DFT results

When SnZr2HfS8 (space group C2/m) ((001) biaxial strain, ε = -3%) is calculated with DFT-PBE, the average volume per atom is 22.9 Å3/atom.

When InAl2PAs2 (space group I-4m2) is calculated with PW91, the average volume per atom is 24.3 Å3/atom.

When Zn6Se5Te (space group R3) is calculated with DFT (LDA), the average volume per atom is 22.6 Å3/atom.

We ran DFT (r2SCAN) on tantalum pentoxide (space group I4/mmm) and found that its average volume per atom is 18.8 Å3/atom. Experiment gives Ta2O5 (Pmmm) a volume of 12.73 Å³/atom (diffraction).

We ran DFT (LDA) on rubidium hexafluorobismuthate (space group R-3) and found that its average volume per atom is 15.0 Å3/atom. Experiment gives it a volume of 16.93 Å³/atom (diffraction).

We ran PET-OMat-S (machine-learned potential) on Sn2Fe3Mn3 (space group P-6m2) and found that its average volume per atom is 14.2 Å3/atom.

We ran DFT-PBE on SnZnLi2S4 (space group I-42m) and found that its average volume per atom is 21.7 Å3/atom.

We ran DFT (LDA) on SnGe2Se3 (space group P3m1) and found that its average volume per atom is 22.8 Å3/atom.

When TiZrBa2O6 (space group Amm2) ((100) biaxial strain, ε = +2%) is calculated with PET-MAD-S 1.6+D3(BJ) (machine-learned potential), the average volume per atom is 14.3 Å3/atom.

We ran PET-OMat-S (machine-learned potential) on Sc2AlN3 (space group Immm) (+0.5% biaxial strain in the (001) plane) and found that its average volume per atom is 10.7 Å3/atom.

When orthorhombic nickel monosilicide (space group Pnma) is calculated with PET-OMat-S (machine-learned potential), the average volume per atom is 12.1 Å3/atom. Experiment gives it a volume of 12.09 Å³/atom (diffraction).

We ran DFT (r2SCAN) on BiNaO2 (space group C2/c) and found that its average volume per atom is 15.5 Å3/atom. Experiment gives it a volume of 15.60 Å³/atom (diffraction).

We ran SevenNet-l3i5 (machine-learned potential) on PbGe4 (space group I-4m2) and found that its average volume per atom is 27.3 Å3/atom.

When Ta2S5 (space group Cmmm) (at 1.5 GPa) is calculated with DFT (LDA), the average volume per atom is 22.6 Å3/atom.

We ran PET-OMat-S (machine-learned potential) on ordered Hf0.2Zr0.8N (space group R-3m) ((0001) biaxial strain, ε = +1%) and found that its average volume per atom is 12.2 Å3/atom.

When YSc2N3 (space group P-3m1) ((0001) biaxial strain, ε = +0.5%) is calculated with DFT-PBEsol, the average volume per atom is 12.3 Å3/atom.